ScAlN2 [R-3m] by PBE0 => theoretical largest energy gap near the Fermi level 2.685 eV, theoretical HOMO-LUMO gap 2.685 eV
B1 silver monochloride, substitutional Na impurity at the Ag site (Na_Ag), 1 in 16 by HSE06@PBE => theoretical largest energy gap near the Fermi level 2.442 eV, theoretical HOMO-LUMO gap 2.442 eV [experiment: undoped AgCl (Fm-3m): band gap 3.0 eV]